Calculated properties

LiInS2 (Pm) / DFT-r2SCAN / V/N 22.8 Å3/atom [measured: LiInS2 (Pna21): volume = 22.43 Å³/atom (diffraction)]